First-principles data

formula & space group & system & observed & theory & result \\
\hline
monoclinic SrSF$_{6}$ & C2, No. 5 & - & - & HISS+SOC & calculated min. direct gap 7.264 eV \\
tetragonal Cs$_{2}$HfCl$_{4}$Br$_{2}$ & I4/mmm, No. 139 & - & - & evGW0@r2SCAN & calculated min. direct gap 6.851 eV \\
rhombohedral In$_{3}$AlPAs$_{3}$ & R3m, No. 160 & uniaxial strain ∥ [1-100]: +3% & - & hybrid DFT (HSE06) & calculated min. direct gap 0.864 eV; strain energy per atom 6.671 meV atom⁻¹; axial stress under uniaxial loading (tensile positive) 2.726 GPa \\
ScGaAl2N4 & P2/m & - & - & mBJ & calculated min. direct gap 2.798 eV \\
monoclinic MgZnSi$_{2}$As$_{4}$ & Pc, No. 7 & - & - & M06-SX & calculated min. direct gap 2.002 eV \\
tetragonal BeO & P4$_{2}$/mnm, No. 136 & - & BeO (P63mc): band gap 10.59 eV (ground-state structure, not zinc-blende) & rSCAN & calculated min. direct gap 8.058 eV \\
trigonal InGaN$_{2}$ & P3m1, No. 156 & uniaxial strain ∥ [0001]: -3% & In0.5Ga0.5N (alloy, wurtzite, P63mc): band gap 1.75 eV (film, 295 K, optical absorption) & evGW@r2SCAN & calculated min. direct gap 1.610 eV \\
hexagonal In$_{2}$AlP$_{3}$ & P6$_{3}$mc, No. 186 & - & - & HSEsol & calculated min. direct gap 1.949 eV \\
Al2BP2As & I-4m2 & -1.6% biaxial strain in the (001) plane & - & hybrid DFT (HSE06) & calculated min. direct gap 1.625 eV \\
Sc2CS & R3m & - & - & r2SCANh & calculated min. direct gap 1.434 eV \\
rhombohedral Al$_{7}$As$_{4}$Sb$_{3}$ & R3m, No. 160 & - & - & hybrid DFT (HSE06) & calculated min. direct gap 1.244 eV \\
tetragonal CdZn$_{3}$Se$_{4}$ & P-4m2, No. 115 & - & CdZn3Se4 (alloy, F-43m): band gap 2.46 eV (film, 15 K, photoluminescence) & DD-r2SCANH & calculated min. direct gap 2.364 eV \\